First-principles data

Measurements on PbSnO3 (Fd-3m) at ambient pressure find a volume of 15.39 Å³/atom (diffraction). When PbSnO3 (P4mm) (at 4 GPa) is calculated with DFT-PBE, the volume is 14 Å³/atom.
We ran DFT-PBEsol on Pt₇Si₄ (Imm2) and found that its density of states within about 0.4 eV of the Fermi level is 0.322 states/eV per atom.
We ran DFT-PBEsol on Ta3NbO10 (Amm2) (-1.2% biaxial strain in the (001) plane) and found that its energy relative to the unstrained cell is 2.772 meV/atom and its mean in-plane stress, positive in tension is -2.001 GPa.
When AuCd-type MoIr (+2% uniaxial deformation along [010]) is calculated with r2SCAN+rVV10, the density of states within about 0.2 eV of the Fermi level is 0.665 states/eV per atom and the mean Fermi velocity is 5.738 10⁵ m/s.
We ran PET-MAD-S 1.6 (machine-learned potential) on K5AgTe3 (P-62m) and found that its bulk modulus is 11 GPa.
We ran DFT-PBE on Pb₂ZrTiO₆ (Pmm2) (under +1.12% shear between [100] and [001]) and found that its mean distance to the nearest neighbour is 2.036 Å, its shortest distance from O to its first shell of neighbours is 1.757 Å and its longest distance from O to its first shell of neighbours is 2.132 Å.
We ran DFT-PBEsol on Nb₄TaC₂N₃ (P-6m2) and found that its density is 9.431 g/cm³, its mean distance to the nearest neighbour is 2.211 Å, its lattice constant a is 2.971 Å, its lattice constant c is 14.25 Å and its mean distance from the Ta site to its 6 nearest neighbours is 2.253 Å.
When LiO₄I (I4₁/a) is calculated with DFT-PBE (remark: without LO-TO splitting), the highest zone-center phonon is 808 cm-1.
When Al6P5As (Pmm2) is calculated with PET-OMat-S (machine-learned potential), the bulk modulus is 80 GPa.
We ran SevenNet-l3i5 (machine-learned potential) on Al₃BiAs₂O₁₂ (C2) and found that its lowest optical phonon at the zone centre (negative if imaginary) is 37.91 cm⁻¹.
We ran Tersoff (force field) on ordered Ge₀.₆₂₅Si₀.₃₇₅ (P3m1) (-3.6% uniaxial deformation along [0001]) and found that its lowest optical phonon at the zone centre (negative if imaginary) is 69.65 cm⁻¹.
When ordered In₀.₆₂₅Sc₀.₃₇₅N (Cmm2) is calculated with DFT-PBEsol, the computed band gap is 0.9 eV.